Calculated properties

Crystal	Space group	System	expt.	Method	Remark	Result
Bi4Ta2O11	P-1, #2	-	-	GW (G₀W₀@r2SCAN)	-	computed largest Eg near the Fermi energy 3.980 eV; computed energy gap between occupied and unoccupied states 3.980 eV
Al3PAsSb	P3m1, #156	-	-	hybrid DFT (HSE06)	-	computed largest Eg near the Fermi energy 1.085 eV; computed energy gap between occupied and unoccupied states 1.085 eV
Ni2GeO4	I41/amd	Fe substituting for Ni, 1 in 8	-	DFT (PBEsol)	-	computed largest Eg near the Fermi energy 0.536 eV; computed energy gap between occupied and unoccupied states 0.000 eV
K2TaNbO6	Imm2	Sr substituting for K, 1 in 8	undoped KTa0.5Nb0.5O3 (alloy): band gap 3.6 eV	DFT (r2SCAN)	-	computed largest Eg near the Fermi energy 2.389 eV; computed energy gap between occupied and unoccupied states 0.000 eV
Ag3PSe4	Pmn2_1, #31	-	-	hybrid DFT (HSE06)	-	computed largest Eg near the Fermi energy 1.308 eV; computed energy gap between occupied and unoccupied states 1.308 eV
fergusonite yttrium niobate	C2/c, #15	Re incorporated on the Y sublattice, site fraction 1/8	undoped YNbO4 (monoclinic fergusonite, C2/c): band gap 4.55 eV (powder, UV-vis diffuse reflectance)	r2SCAN+D3(BJ)-ATM	-	computed largest Eg near the Fermi energy 1.980 eV; computed energy gap between occupied and unoccupied states 0.383 eV
InGaZnO4	R3m	Sb substituting for In, 1 in 4	undoped InGaZnO4 (R-3m): band gap 3.27 eV (powder, optical gap)	r2SCAN+rVV10	-	computed largest Eg near the Fermi energy 1.011 eV; computed energy gap between occupied and unoccupied states 1.011 eV
Li2MgMnF6	R3, #146	Cd incorporated on the Li sublattice (site 1 of 2), site fraction 1/8	-	hybrid DFT (HSE06)	-	computed largest Eg near the Fermi energy 2.693 eV; computed energy gap between occupied and unoccupied states 1.190 eV; total spin magnetic moment of the cell 21 Bohr magnetons; largest local magnetic moment (spin contribution) 4.436 Bohr magnetons
baddeleyite-type titania	-	As incorporated on the Ti sublattice, x_As = 12.5%	undoped TiO2 (tetragonal): band gap 3.05 eV	DD-PBE0	doubtful: a missing or small moment may come from starting with too little spin, or none	computed largest Eg near the Fermi energy 2.077 eV; computed energy gap between occupied and unoccupied states 0.000 eV; total spin magnetic moment of the cell 0.000 Bohr magnetons; largest local magnetic moment (spin contribution) 0.000 Bohr magnetons
chalcopyrite silver indium telluride	-	Bi incorporated on the Ag sublattice, site fraction 1/8	undoped AgInTe2 (I-42d): band gap 1.0 eV	hybrid DFT (HSE06)	-	computed largest Eg near the Fermi energy 1.040 eV; computed energy gap between occupied and unoccupied states 0.000 eV
Bi3AsS3	P2_1/m, #11	Ge incorporated on the As sublattice, site fraction 1/4	-	hybrid DFT (HSE06)	-	computed largest Eg near the Fermi energy 0.619 eV; computed energy gap between occupied and unoccupied states 0.000 eV
Mg2Cd4S5Se	Cm	-	-	hybrid DFT (HSE06)	-	computed largest Eg near the Fermi energy 2.689 eV; computed energy gap between occupied and unoccupied states 2.689 eV
Ga3AlPAs3	Pmm2	-	-	r2SCAN+D3(BJ)	-	computed largest Eg near the Fermi energy 1.545 eV; computed energy gap between occupied and unoccupied states 1.545 eV
Ti2Si5C7	R3m, #160	P incorporated on the Si sublattice (site 2 of 5), x_P = 5%	-	DFT (r2SCAN)	doubtful: the k-mesh, or the interpolation on it, may be too coarse	computed largest Eg near the Fermi energy 1.369 eV
FrMnBr3	P63/mmc	neutral Mn interstitial, 30-atom cell	-	RS-DDH	not the ground state	computed largest Eg near the Fermi energy 2.314 eV; total spin magnetic moment of the cell 33 Bohr magnetons; largest local magnetic moment (spin contribution) 4.652 Bohr magnetons
Mg3V2O8	Cmce	Cu substituting for V, 1 in 4	undoped Mg3V2O8 (Cmce): optical gap 3.85 eV (fundamental absorption boundary, optical absorption)	hybrid DFT (HSE06)	-	computed largest Eg near the Fermi energy 2.241 eV; computed energy gap between occupied and unoccupied states 2.241 eV; total spin magnetic moment of the cell 4 Bohr magnetons; largest local magnetic moment (spin contribution) 0.979 Bohr magnetons